Calculated properties

At the r²SCAN level, the (310) surface of FeGe (space group C2/m) shows a surface energy γ of 1.39 J/m^2.

According to the study of doping limits (r2SCAN+rVV10, against HSE06's band edges), monoclinic GeP (space group C2/m) has an E_C − E_F at the n-type doping limit of 0.14 eV and a p-type doping limit above the VBM of -0.34 eV.

At the r²SCAN level, Zr5Al3C (space group P6_3/mcm) shows a shear modulus G of 68 GPa and a modulus of elasticity in tension of 168 GPa.

According to HSE, RbPbPS4 (space group P2_12_12_1) has a theoretical minimum vertical gap between the valence and conduction bands of 3.38 eV and a theoretical SOC-corrected band gap of 2.93 eV.

According to r2SCAN+U, CuV2O6 (space group P-1) has a modulus of elasticity in tension of 74 GPa.

According to r²SCAN, the (101) surface of YNiRh2B (space group P4/mmm) (no spin) has a work function Φ of 3.84 eV.

At the r2SCANh level, Ca7GaMo8O32 (space group P1) (remark: the magnetic order is undecided) shows a magnetic moment per atom of 0.02 Bohr magnetons per atom.

At the r²SCAN level, a (321)-oriented α-W surface shows a surface energy γ of 3.81 J/m^2. As measured, W (Im-3m) has a mean surface energy of 2.9 J/m².

According to an estimate of Ce³⁺'s light (PBEsol ΔSCF and a learned potential's force constants, scaled to measurement), Sr3La4O9 (space group Cc) has a predicted energy of the 5d–4f luminescence of Ce³⁺ of 2.28 eV.

According to r2SCAN+rVV10, CsMgI3 (space group P6_3/mmc) has a density ρ of 4.46 g cm⁻³, an energy above the convex hull of competing phases of -17 meV/atom and an E_coh of 2.87 eV/atom.

According to r2SCAN+rVV10, In2Te5 (space group C2/m) has a formation energy per atom of -0.30 eV/atom. Experimentally, In2Te5 (phase not stated) has a formation enthalpy of -175.3 kJ/mol (298.15 K).

According to GW (G0W0@r2SCAN), zinc-blende MgTe (start: r²SCAN) has a theoretical band-gap energy of 4.33 eV. Measurements on it find a band gap of 3.5 eV (quoted in the Experimental column of Table 1).

At the r2SCAN+rVV10 level, a (110)-oriented Na2SbBr5 surface (space group C2) shows a surface energy γ of 0.18 J/m^2.

At the r2SCAN+rVV10 level, Ba3SnP3 (space group P2_1/c) shows a shear modulus G of 23 GPa and a modulus of elasticity in tension of 58 GPa.

At the GGA-PBEsol level, SrGaSn (space group P63/mmc) shows a density ρ of 5.58 g cm⁻³, an energy above the convex hull of competing phases of -7 meV/atom and a DOS at the Fermi level of 0.17 per eV per atom.

According to r²SCAN, the (310) surface of SnSi7 (space group P-43m) has a surface energy γ of 1.38 J/m^2.

According to r2SCAN+rVV10, HfGe2 (space group Cmcm) has a magnetic moment per atom of 0.00 Bohr magnetons per atom.

At the r²SCAN level, MnSi15(CN2)8N16 (space group P1) shows a formation energy per atom of -0.71 eV/atom.

According to HSE, o-MgB12C2 has a theoretical minimum vertical gap between the valence and conduction bands of 3.09 eV.

According to r²SCAN, monoclinic Co4Al13 (space group C2/m) has an incompressibility of 132 GPa.

According to HSE, BeGeN2 (space group Pmc2_1) has a theoretical minimum vertical gap between the valence and conduction bands of 4.81 eV. When it is measured, the band gap is 4.9 eV (powder, diffuse reflectance).

At the r²SCAN level, Ta7Nb (space group I4/mmm) shows an incompressibility of 200 GPa.

At the r2SCAN+U level, Ca3ScAlSi3O12 (space group Ia-3) shows a shear modulus G of 93 GPa and a modulus of elasticity in tension of 233 GPa.

At the r²SCAN level, ScZrOs2 (space group Fm-3m) shows a formation energy per atom of -0.55 eV/atom.